DFT results

W3ReS4Se4 (space group P3m1), -1% biaxial strain in the (0001) plane; PBE+D3(BJ); volume per atom 18.1 A^3/atom
HfTi₄N₅ (space group Immm); GFN1-xTB (tight binding); volume per atom 9.3 A^3/atom
CdAs₂O₆ (space group P3̄1m); PET-MAD-S 1.6+D3(BJ) (machine-learned potential); volume per atom 11.0 A^3/atom; vs experimental value: volume 10.91 Å³/atom (293 K, diffraction)
Ba₂HfRuO₆ (space group Fm3̄m), -0.75% strain applied along the [001] axis; r²SCAN; volume per atom 13.5 A^3/atom
Ba₂Sb (space group I4/mmm); GGA-PBE; volume per atom 44.4 A^3/atom
PtAgSn₂ (space group P3̄m1); GGA-PBE; volume per atom 22.5 A^3/atom
La₂YAlO₆ (space group P3m1); SevenNet-l3i5 (machine-learned potential); volume per atom 14.5 A^3/atom
CoIr₂Si₆ (space group P3̄m1); GGA-PBE; volume per atom 14.8 A^3/atom
CdZn₃Te₄ (space group Cm); WC; volume per atom 30.1 A^3/atom
Ag2PbGeSe4 (space group I-4), -1% uniaxial strain along [110]; MACE-MPA-0 (machine-learned potential); volume per atom 29.8 A^3/atom
NaLaSi₄ (space group Pmmm); GGA-PBE; volume per atom 21.6 A^3/atom
ZnV₂O₆ (space group C2), (001)-plane biaxial strain: +0.75%; GGA-PBEsol (remark: doubtful); volume per atom 13.5 A^3/atom